Calculated properties

DFT (LDA) predicts that 2H-gold (uniaxial strain ∥ [11-20]: -1%) (remark: without LO-TO splitting) has an ω_max(Γ) of 163 1/cm.

HSE12s predicts that V5Fe in P4/mmm (remark: without LO-TO splitting) has an ω_max(Γ) of 353 1/cm.

rVV10 predicts that Zn3InAlS6 in R3m (remark: without LO-TO splitting) has an ω_max(Γ) of 397 1/cm.

DFT-PBEsol gives MgHgBeS3 in Imm2 (biaxially strained by -4.5% in the (001) plane) (remark: without LO-TO splitting) an ω_max(Γ) of 571 1/cm.

DFT (r2SCAN) gives Zn5SSe4 in I-4m2 (remark: without LO-TO splitting) an ω_max(Γ) of 302 1/cm.

DFT-PBEsol predicts that Ca2Co2BSi in Immm (biaxially strained by -2% in the (100) plane) (remark: without LO-TO splitting) has an ω_max(Γ) of 869 1/cm.

hybrid DFT (HSE06) predicts that Ga4AlAs3N2 in C2 (under 8 GPa pressure) (remark: without LO-TO splitting) has an ω_max(Γ) of 658 1/cm.

PET-OMat-S (machine-learned potential) gives LaGeN2F in Cmcm (uniaxial strain ∥ [100]: -0.8%) (remark: without LO-TO splitting) an ω_max(Γ) of 924 1/cm.

r2SCAN+D3(BJ)-ATM gives SrZnOTe in P6_3mc (remark: without LO-TO splitting) an ω_max(Γ) of 590 1/cm.

DFT (LDA) gives CsGeSbI6 in P312 (under 1 GPa pressure) (remark: without LO-TO splitting) an ω_max(Γ) of 174 1/cm.

DFT-PBEsol gives barium zincate (BaZnO2) in Cmcm (under 8 GPa pressure) (remark: doubtful: differences from other cells or methods may come from unequal k-meshes, smearings or other settings; without LO-TO splitting) an ω_max(Γ) of 697 1/cm.

DFT-PBEsol gives BeCd4S2Se3 in Imm2 (remark: without LO-TO splitting) an ω_max(Γ) of 470 1/cm.

PET-OMat-S (machine-learned potential) gives NbCuNi6 in Cmmm (remark: without LO-TO splitting) an ω_max(Γ) of 269 1/cm.

HISS gives Al3BN2P2 in P-4m2 (remark: without LO-TO splitting) an ω_max(Γ) of 775 1/cm.

PET-OMat-S (machine-learned potential) predicts that Hf2MnAu in P4/mmm (on the lattice of Hf2MoAu) (remark: without LO-TO splitting) has an ω_max(Γ) of 189 1/cm.

DFT-PBEsol predicts that BTO (BaTiO3) in P2_1/m (remark: without LO-TO splitting) has an ω_max(Γ) of 813 1/cm. Experimentally, BaTiO3 (P4mm) has a highest zone-centre phonon of 519 cm⁻¹ (polycrystal, Raman).

DFT-PBEsol gives Al3AsSb2 in P6_3mc (remark: without LO-TO splitting) an ω_max(Γ) of 360 1/cm.

r2SCAN+D3(BJ) predicts that β-GaSe in P63/mmc (+1% biaxial strain in the (10-10) plane) (remark: without LO-TO splitting) has an ω_max(Γ) of 308 1/cm. When unstrained GaSe (hexagonal layered (beta), P63/mmc) is measured, the highest zone-centre phonon is 306.4 cm⁻¹ (single crystal, Raman scattering).

SevenNet-l3i5 (machine-learned potential) predicts that Rb3TeO3F3 in R3 (remark: without LO-TO splitting) has an ω_max(Γ) of 738 1/cm.

LC-ωPBE predicts that Na2ThAs2 in P-3m1 (biaxially strained by +2.4% in the (11-20) plane) (remark: without LO-TO splitting) has an ω_max(Γ) of 199 1/cm.

hybrid DFT (HSE06) gives fergusonite LuNbO4 in C2/c (+2% biaxial strain in the (001) plane, other dimensions held) (remark: without LO-TO splitting) an ω_max(Γ) of 816 1/cm.

DFT-PBEsol gives In2Te in P-3m1 (remark: without LO-TO splitting) an ω_max(Γ) of 116 1/cm.

rVV10 predicts that tin diiodide (SnI2) in C2/m (remark: without LO-TO splitting) has an ω_max(Γ) of 125 1/cm.

r2SCAN+D3(BJ) predicts that rhombohedral Bi2Se3 in R-3m (+2.4% uniaxial strain along [11-20]) (remark: without LO-TO splitting) has an ω_max(Γ) of 180 1/cm. In the lab, unstrained Bi2Se3 (R-3m) shows a highest zone-centre phonon of 177.7 cm⁻¹ (4 K, Raman scattering).